DFT results

As1 Be1 P1 Sn1 in Cc by DFT-PBEsol => computed largest eigenvalue gap in the neighborhood of the Fermi level 0.606 eV, computed electronic gap between occupied and empty levels 0.606 eV
ordered Ga0.5Al0.5As in P3m1 by DFT-PBEsol => computed largest eigenvalue gap in the neighborhood of the Fermi level 0.817 eV, computed electronic gap between occupied and empty levels 0.817 eV
ordered Mg0.25Cd0.625Zn0.125S in Cm, neutral Zn_{Cd} (site 1 of 5), 32 atoms per supercell by r2SCAN+D4 => computed largest eigenvalue gap in the neighborhood of the Fermi level 2.239 eV, computed electronic gap between occupied and empty levels 2.239 eV
Cd1 Cl6 In1 Ti1 in P312, neutral V_{Cl}, 27 atoms per supercell by DFT-PBEsol => computed largest eigenvalue gap in the neighborhood of the Fermi level 1.612 eV, computed electronic gap between occupied and empty levels 0.000 eV
Cd6 S4 Se1 Te1 in P3m1 by HSEsol => computed largest eigenvalue gap in the neighborhood of the Fermi level 0.608 eV, computed electronic gap between occupied and empty levels 0.608 eV
NaCN4H3O in Pmma by r2SCAN+D3(BJ) => computed largest eigenvalue gap in the neighborhood of the Fermi level 4.978 eV, computed electronic gap between occupied and empty levels 4.978 eV
Al1 H6 K2 Li1 in Fm-3m, Na_{Li}, 1 of 4 replaced by PBEsol+SOC => computed largest eigenvalue gap in the neighborhood of the Fermi level 2.235 eV, computed electronic gap between occupied and empty levels 2.235 eV
pyrite platinum dinitride, Br_{Pt}, 1 of 8 replaced by DFT-HSE06 => computed largest eigenvalue gap in the neighborhood of the Fermi level 0.338 eV, computed electronic gap between occupied and empty levels 0.000 eV
tetragonal perovskite strontium hafnium oxide by WC => computed largest eigenvalue gap in the neighborhood of the Fermi level 4.054 eV, computed electronic gap between occupied and empty levels 4.054 eV [expt.: SrHfO3 (cubic perovskite, Pm-3m): band gap 6.1 eV]
Sr2Bi2O2Te3 in C2/m, neutral Te vacancy (4-fold site), 27-atom cell by DFT-HSE06 => computed largest eigenvalue gap in the neighborhood of the Fermi level 1.036 eV, computed electronic gap between occupied and empty levels 1.036 eV
wolframite-type InVO4 in P2/c, Ti substituting for In, 1 in 4 by DFT-HSE06 => computed largest eigenvalue gap in the neighborhood of the Fermi level 2.095 eV, computed electronic gap between occupied and empty levels 2.095 eV, net spin magnetic moment per cell 1 μ_B, largest local spin magnetic moment μ_spin 0.811 μ_B
LiZrNiIn in F-43m by DFT-PBEsol => computed largest eigenvalue gap in the neighborhood of the Fermi level 0.720 eV, computed electronic gap between occupied and empty levels 0.720 eV
B1 Ge11 N16 in P1 by OFR2 => computed largest eigenvalue gap in the neighborhood of the Fermi level 2.158 eV, computed electronic gap between occupied and empty levels 0.000 eV
cadmium metatitanate in Pmc21, Al_{Cd} (site 1 of 2), 1 of 8 replaced by DFT-HSE06 => computed largest eigenvalue gap in the neighborhood of the Fermi level 3.514 eV, computed electronic gap between occupied and empty levels 0.000 eV [expt.: undoped CdTiO3 (Pnma): band gap 2.8 eV (powder, diffuse reflectance)]
Al1 Ga5 P2 Sb4 in P1, neutral V_{Ga} (site 3 of 3), 24 atoms per supercell by DFT-HSE06 => computed largest eigenvalue gap in the neighborhood of the Fermi level 0.693 eV, computed electronic gap between occupied and empty levels 0.000 eV
Au2 Ba5 O8 in I4/mmm by TASK => computed largest eigenvalue gap in the neighborhood of the Fermi level 2.091 eV, computed electronic gap between occupied and empty levels 2.091 eV
Mg2PdO4 in Imma, Li substituting for Mg (6-fold site), 1 in 16 by DFT-HSE06 => computed largest eigenvalue gap in the neighborhood of the Fermi level 1.813 eV, computed electronic gap between occupied and empty levels 0.179 eV, net spin magnetic moment per cell 1 μ_B, largest local spin magnetic moment μ_spin 0.194 μ_B
Pb8Sn2Se5Te5 in P1, S substituting for Se (site 3 of 5), 1 in 10 by DFT-HSE06 => computed largest eigenvalue gap in the neighborhood of the Fermi level 0.772 eV, computed electronic gap between occupied and empty levels 0.772 eV
reidite (zirconium(IV) silicate) in I41/a, Fe_{Zr}, 1 of 8 replaced by r2SCAN+rVV10 => computed largest eigenvalue gap in the neighborhood of the Fermi level 2.013 eV, computed electronic gap between occupied and empty levels 0.000 eV [expt.: undoped ZrSiO4 (phase not stated): band gap 6.5 eV (approximate)]
theta-Al2O3 in C2/m, H substituting for O (site 1 of 3), 2.78% H by MS1 => computed largest eigenvalue gap in the neighborhood of the Fermi level 4.383 eV, computed electronic gap between occupied and empty levels 1.075 eV [expt.: undoped Al2O3 (θ, C2/m): band gap 7.4 eV]
O4 S3 Y4 in Amm2 by DFT-HSE06 => computed largest eigenvalue gap in the neighborhood of the Fermi level 3.079 eV, computed electronic gap between occupied and empty levels 3.079 eV
chalcopyrite copper aluminium ditelluride by DFT-HSE06 => computed largest eigenvalue gap in the neighborhood of the Fermi level 2.184 eV, computed electronic gap between occupied and empty levels 2.184 eV [expt.: band gap 2.06 eV (approximate)]
ordered In0.5Al0.5P0.25Sb0.75 in Pm by DFT-HSE06 => computed largest eigenvalue gap in the neighborhood of the Fermi level 0.273 eV, computed electronic gap between occupied and empty levels 0.273 eV
MgMnBi2S4Br2 in C2/m by GW (G₀W₀@r2SCAN) (remark: not the ground state) => computed largest eigenvalue gap in the neighborhood of the Fermi level 2.252 eV, computed electronic gap between occupied and empty levels 2.252 eV
As1 Cu1 O4 in C2/c by DSH => computed largest eigenvalue gap in the neighborhood of the Fermi level 4.455 eV, computed electronic gap between occupied and empty levels 4.455 eV
Ca1 O5 Si2 in P-1 by DD-r2SCANH => computed largest eigenvalue gap in the neighborhood of the Fermi level 8.888 eV, computed electronic gap between occupied and empty levels 8.888 eV
Cd5 S1 Te5 Zn1 in P3m1 by HSEsol => computed largest eigenvalue gap in the neighborhood of the Fermi level 1.127 eV, computed electronic gap between occupied and empty levels 1.127 eV
In2GaN3 in R3 by DFT-HSE06 => computed largest eigenvalue gap in the neighborhood of the Fermi level 1.233 eV, computed electronic gap between occupied and empty levels 1.233 eV
As1 Cd4 Hg2 Mg2 Te7 in P1, two dopants in close proximity by SCAN+rVV10 => computed largest eigenvalue gap in the neighborhood of the Fermi level 0.831 eV, computed electronic gap between occupied and empty levels 0.000 eV
ordered Cd0.6Hg0.4S0.6Se0.4 in C2, Tl_{Hg}, 1 of 6 replaced by DFT-r2SCAN => computed largest eigenvalue gap in the neighborhood of the Fermi level 0.386 eV, computed electronic gap between occupied and empty levels 0.000 eV
Cs1 F6 K1 Se1 in P312 by GW (G₀W₀@r2SCAN) => computed largest eigenvalue gap in the neighborhood of the Fermi level 7.775 eV, computed electronic gap between occupied and empty levels 7.775 eV
Na3TeH in P63/mmc by RS-DDH => computed largest eigenvalue gap in the neighborhood of the Fermi level 3.826 eV, computed electronic gap between occupied and empty levels 3.826 eV